First-principles data

ZrTiN2 (P-6m2), -1.5% biaxial strain in the (0001) plane | LDA | V/N: 10.1 Å3/atom
BrGe2P, 2D form, uniaxial strain εxx = +1.2%, x ∥ shortest lattice vector | HSE06@PBE | computed VBM–CBM gap: 1.57 eV
AlGaIn2Sb4 (Pmm2) | SevenNet-l3i5 (machine-learned potential) | formation energy per atom: -0.13 eV per atom
CuAu-ordered In0.5Ga0.5Sb (P-4m2), biaxial ε∥ = +0.5%, (001) plane | PBE | energy relative to the unstrained structure: 0.320 meV atom⁻¹ | average of the two in-plane principal stresses (tension taken as positive): 0.297 GPa
BCo6HfZr (P4mm) | SevenNet-0 (machine-learned potential) (remark: doubtful: it relaxed to a cell whose proportions differ from the given one's by over 8%; without LO-TO splitting) | ω_max(Γ): 560 cm-1
BaSrTi2O6 (Imm2) | PBE0 | computed VBM–CBM gap: 4.18 eV; vs experiment: Ba0.5Sr0.5TiO3 (alloy, Pm-3m): optical gap 3.2 eV (film, spin-coated at 8000 rpm on Si, annealed at 850 C, Tauc plot from reflectance)
Ba3HfO9Sn2 (P4/mmm), +0.5% strain applied along the [110] axis | PBEsol | cell parameter a: 4.146 Å | lattice constant c: 12.34 Å | calculated density: 7.608 g/cm3 | mean nearest-neighbor separation: 2.234 Å | shortest O nearest-neighbour distance: 2.053 Å | longest O bond length in the first coordination shell: 2.073 Å
SnS2 (I4/m) | PBEsol (remark: doubtful: the gap is so narrow that the bands may be inverted) | mh* (harmonic average over directions): 0.704 m₀
ordered PtGe0.5Si0.5 (Pmc21), biaxial ε∥ = -1%, (001) plane | PBEsol | DOS within ~0.2 eV of EF: 0.231 states/eV per atom | energy relative to the unstrained structure: 2.530 meV atom⁻¹ | average of the two in-plane principal stresses (tension taken as positive): -2.596 GPa
delta-Sb2Te | PBE+D3(BJ) | cell parameter a: 4.307 Å | lattice constant c: 17.21 Å | calculated density: 6.688 g/cm3 | mean nearest-neighbor separation: 2.992 Å | shortest Te nearest-neighbour distance: 3.014 Å | longest Te bond length in the first coordination shell: 3.397 Å; vs experiment: a = 4.274, c = 17.652 Å (trigonal)
Na2S (P63/mmc), at a pressure of 8 GPa | LDA | V/N: 16.1 Å3/atom; vs experiment: Na2S (Fm-3m) at ambient pressure: volume 23.39 Å³/atom (diffraction)
GeNbSi3W (Amm2) | PW91 | DOS within ~0.2 eV of EF: 0.277 states/eV per atom